Calculated properties

villiaumite (sodium fluoride), +3% biaxial strain in the (111) plane by r²SCAN → volume 12.4 Å3/atom; vs experiment: unstrained NaF (Fm-3m): volume = 12.44 Å³/atom (303 K, diffraction)